1. AlAs3In2 (I-4m2): PBEsol atomic volume 26 Å³ per atom
2. Ge3O8Pb5 (Cm): rev-vdW-DF2 atomic volume 18 Å³ per atom
3. Cd3S2Se (P3m1), (10-10) in-plane biaxial strain of -2%: PET-OMAD-S (machine-learned potential) atomic volume 25 Å³ per atom
4. NbW2 (I4/mmm): SevenNet-0 (machine-learned potential) atomic volume 17 Å³ per atom
5. Al4Ga4N7P (Cm): PET-OMat-S (machine-learned potential) atomic volume 12 Å³ per atom
6. ordered Hf0.5Ti0.5N (Pmmn), (001) in-plane biaxial strain of -0.75%: PET-OMAD-S (machine-learned potential) atomic volume 10 Å³ per atom
7. Ti (Fm-3m): revPBE atomic volume 18 Å³ per atom [measured: Ti (P63/mmc): volume 17.64 Å³/atom (diffraction)]
8. BiO4Re (Cmcm), -3% uniaxial strain parallel to [001]: PET-MAD-S 1.6 (machine-learned potential) atomic volume 13 Å³ per atom [measured: unstrained BiO4Re (Cmcm): volume 13.20 Å³/atom (diffraction)]
9. Al5Ni2 (I4/mmm): PBEsol atomic volume 14 Å³ per atom
10. ordered Cd0.25Zn0.75O (Cm), at 12 GPa: MACE-MPA-0 (machine-learned potential) atomic volume 12 Å³ per atom
11. ordered FeGe0.25Si0.75 (R3), (0001) in-plane biaxial strain of +3%: PBEsol atomic volume 11 Å³ per atom
12. GeBiSb3Se7 (P3m1): LDA atomic volume 25 Å³ per atom